Computed values

| Crystal | Symmetry | experimental value | Functional | Average volume per atom [Å³/atom] |
|---|---|---|---|---|
| Ni₅Be₄B | No. 12 | - | r2SCAN | 8.5 |
| AgScP₂S₆ | No. 163 | volume = 21.28 Å³/atom (diffraction) | r²SCAN+rVV10 | 21.2 |
| RbLuBr₄ | No. 36 | - | PBE | 38.7 |
| CeCrOsO6 | P312 | - | r²SCAN+U | 12.3 |
| Ti₂CoH₆ | No. 225 | - | r2SCAN | 6.6 |
| CaGd₂O₄ | No. 227 | - | r2SCAN | 16.5 |
| CoSO4 | I-4 | CoSO4 (Pnma): volume = 11.45 Å³/atom (diffraction) | r²SCAN+U | 15.3 |
| LiBaTaO4 | P4/nmm | - | r2SCAN | 13.4 |
| LuRu₃BeB | No. 187 | - | r2SCAN | 13.3 |
| PrBS3 | Pna21 | volume = 20.15 Å³/atom (295 K, diffraction) | PBE | 21.0 |
| TiVO₄ | No. 29 | - | r²SCAN+U | 9.1 |
| Mg3Hf2Ta2S8 | Cm | - | PBEsol | 17.1 |
| MnGaF5 | C2/c | - | r²SCAN+U | 12.8 |
| tetragonal bismuthyl chloride | - | volume = 18.52 Å³/atom (diffraction) | r²SCAN+rVV10 | 18.6 |
| YAgGe | No. 186 | - | r2SCAN | 21.1 |
| ScMn₃Fe₃P₄ | No. 187 | - | r2SCAN | 12.4 |
| PdSbO₄ | No. 65 | - | r2SCAN | 11.6 |
| NaPS₃ | No. 4 | - | r2SCAN | 24.0 |
| LaEr₃S₆ | No. 11 | - | r2SCAN | 23.5 |
| orthorhombic ZnGeN2 | Pna21 | volume = 11.40 Å³/atom (diffraction) | r2SCAN | 11.4 |
| Li2CoCrO4 | R-3m | - | r²SCAN+U | 8.4 |
| GdMn₂H₆ | No. 216 | - | r2SCAN | 8.3 |
| Ba₂CdAs₂ | No. 36 | volume = 32.18 Å³/atom (150 K, diffraction) | PBE | 33.3 |
| monoclinic TaNi₃ | - | TaNi3 (Pmmn): volume = 12.34 Å³/atom (diffraction) | r2SCAN | 12.0 |
| V3As4O15 | P1 | - | r²SCAN+U | 13.8 |
| SrLaDyMgS₅ | No. 36 | - | PBE | 23.7 |
| GdFeNi₄ | No. 187 | - | r2SCAN | 13.8 |
| Lu₂MgZr₄O₁₂ | No. 1 | - | r2SCAN | 12.2 |
| MoSCl | No. 2 | - | optB88-vdW | 19.8 |
| ordered Cs₀.₅Na₀.₅AgTe | No. 187 | - | r²SCAN+rVV10 | 31.3 |
| monoclinic GaAlO₃ | - | - | r2SCAN | 10.0 |
| manganese(II) carbonate (MnCO₃) | No. 182 | MnCO3 (R-3c): volume = 10.29 Å³/atom (295 K, diffraction) | r²SCAN+U | 10.6 |